DFT results

## 8H-SiC, phosphorus atom occupying a silicon lattice site (site 3 of 4), 12.5% P
GFN1-xTB (tight binding) results
calculated width of the largest electronic gap close to E_F: 1.659 eV
calculated energy separation between the highest filled and lowest empty states: 0.000 eV
lab value: undoped SiC (8H, P63mc): band gap = 2.86 eV (indirect, exciton gap)

## rutile GeO2 in P42/mnm, no. 136, neutral germanium monovacancy, 24-atom cell
GGA-PBEsol results
remark: doubtful: the moment doesn't fit the electron count, so bands are partly filled on this k-mesh
calculated width of the largest electronic gap close to E_F: 1.669 eV
calculated energy separation between the highest filled and lowest empty states: 0.000 eV
lab value: undoped GeO2 (rutile, P42/mnm): band gap = 4.68 eV (10 K, optical absorption)

## GeSiO4 in P21, no. 4, neutral oxygen monovacancy (site 3 of 4), 24-atom cell
mBJ results
calculated width of the largest electronic gap close to E_F: 6.690 eV
calculated energy separation between the highest filled and lowest empty states: 6.690 eV

## Ge4STe3 in Pm, no. 6
DFT-LDA results
calculated width of the largest electronic gap close to E_F: 0.260 eV
calculated energy separation between the highest filled and lowest empty states: 0.260 eV

## ScInAlN3 in P-3m1, no. 164, titanium atom occupying a scandium lattice site, 1 in 8
GGA-PBEsol results
calculated width of the largest electronic gap close to E_F: 1.373 eV
calculated energy separation between the highest filled and lowest empty states: 0.000 eV

## Mg2Zn3O5 in R3m, no. 160
GGA-PBE results
calculated width of the largest electronic gap close to E_F: 1.216 eV
calculated energy separation between the highest filled and lowest empty states: 1.216 eV
lab value: Zn0.6Mg0.4O (alloy, wurtzite, P63mc): optical gap = 4.35 eV (film, 298 K, approximate, excitonic absorption edge, barrier layers, optical transmittance)

## In2GaAlO6 in P-6m2
DFT-LDA results
calculated width of the largest electronic gap close to E_F: 1.786 eV
calculated energy separation between the highest filled and lowest empty states: 1.786 eV

## InGaPAs in Cm, no. 8
HSE results
calculated width of the largest electronic gap close to E_F: 1.315 eV
calculated energy separation between the highest filled and lowest empty states: 1.315 eV